Simulation summary

Formula	Symmetry	experiment	Theory	Remark	Top optical phonon [cm-1]
4H-zinc sulphide	-	ZnS (F-43m): highest zone-centre phonon 277 cm⁻¹ (Raman scattering at room temperature)	r2SCAN+D4	without LO-TO splitting	345
In3AlO6	R3	-	MACE-MPA-0 (machine-learned potential)	without LO-TO splitting	607